DFT results

Compound & Space group & Theory & Volume per atom [Å3/atom] & lab value \\
\hline
rock-salt scandium monoselenide & No. 225 & r2SCAN+rVV10 & 20.1 & volume = 20.09 Å³/atom (diffraction) \\